Computed values

Compound, Symmetry, System, Method, Remark, Result, expt.
Pt, Fm-3m, -, DFT-LDA, -, electronic density of states near the Fermi level (within about 0.2 eV) 1.720 states/eV per atom; average v_F 4.474 10⁵ m/s; G_H 72.87 GPa; Hill-averaged Young's modulus 202.3 GPa; elastic stiffness coefficient c11 373.8 GPa; elastic stiffness coefficient c12 265.4 GPa, "shear modulus = 61.2 GPa (fcc), Young's modulus = 168 GPa (fcc), C11 = 348.7 GPa (single crystal, 300 K, inelastic X-ray scattering), C12 = 250.7 GPa (fcc, 298 K)"
HfSi2C3, P3m1, -, DFT-LDA, doubtful: it includes the strain energy of another functional's geometry, formation enthalpy 0.51 eV/atom, -
trigonal NiSnN2, P3m1, -, PET-OMat-S (machine-learned potential), -, G_H 34.71 GPa; Hill-averaged Young's modulus 96.51 GPa; elastic stiffness coefficient c11 233.2 GPa; elastic stiffness coefficient c12 128.4 GPa; elastic stiffness coefficient c13 97.81 GPa; elastic stiffness coefficient c33 212.6 GPa, -
tetragonal BiCo6InN2, P4/mmm, -, r2SCAN meta-GGA, -, electronic density of states near the Fermi level (within about 0.2 eV) 0.545 states/eV per atom; DOS spin polarization near E_F -61.10 %; largest atomic spin magnetic moment 1.218 μB, -
cubic Zr6NiZn, Pm-3, under uniaxial strain of -0.8% in the [111] direction, PET-MAD-S 1.6 (machine-learned potential), -, strain energy per atom 0.324 meV/atom; uniaxial stress (tension positive) -0.676 GPa, -
cubic Ba2TiSnO6, Fm-3m, -, DFT (PBEsol), -, electron effective mass 0.47 m0, -
tetragonal WSi2, I4/mmm, -1.5% biaxial strain parallel to (100), AM05, -, V/N 13.0 Å³/atom, unstrained WSi2 (I4/mmm): volume = 13.48 Å³/atom (diffraction)
trigonal TiMoS3Te, P3m1, -, PBE+D3(BJ), -, electronic density of states near the Fermi level (within about 0.2 eV) 0.626 states/eV per atom; DOS spin polarization near E_F 30.86 %; largest atomic spin magnetic moment 0.154 μB, -
orthorhombic AgCoSn2O6, C222, -, r2SCAN meta-GGA, -, largest atomic spin magnetic moment 2.960 μB, -
monoclinic ordered CuGa0.5Al0.5O2, P2/m, in the Cu2InAlO4 lattice, HSE06 hybrid DFT, -, calculated bandgap energy 2.48 eV, "unstrained CuGa0.5Al0.5O2 (alloy, R-3m): band gap = 2.84 eV (optical absorption)"
trigonal Ge2C, P-3m1, -, DFT (PBE), -, electronic density of states near the Fermi level (within about 0.2 eV) 0.248 states/eV per atom, -
rhombohedral ordered Cd0.5Zn0.5SnO3, R3, +0.5% biaxial strain parallel to (0001), SevenNet-0 (machine-learned potential), -, V/N 12.8 Å³/atom, -
InSbSeTe2, -, two-dimensional structure, PBE+D3(BJ), doubtful, ionisation energy 4.84 eV, -
cubic Hf3NbC4, Pm-3m, -, DFT (PBE), -, V/N 12.2 Å³/atom, -
rhombohedral ordered Sc0.5In0.5N, R-3m, -, SevenNet-l3i5 (machine-learned potential), -, V/N 12.3 Å³/atom, -
defect chalcopyrite HgGa2Se4, -, -1% biaxial strain parallel to (110), r2SCAN meta-GGA, -, hole eff. mass (directional harmonic avg.) 0.291 m0; strain energy per atom 1.399 meV/atom; mean in-plane stress (negative in compression) -0.796 GPa, -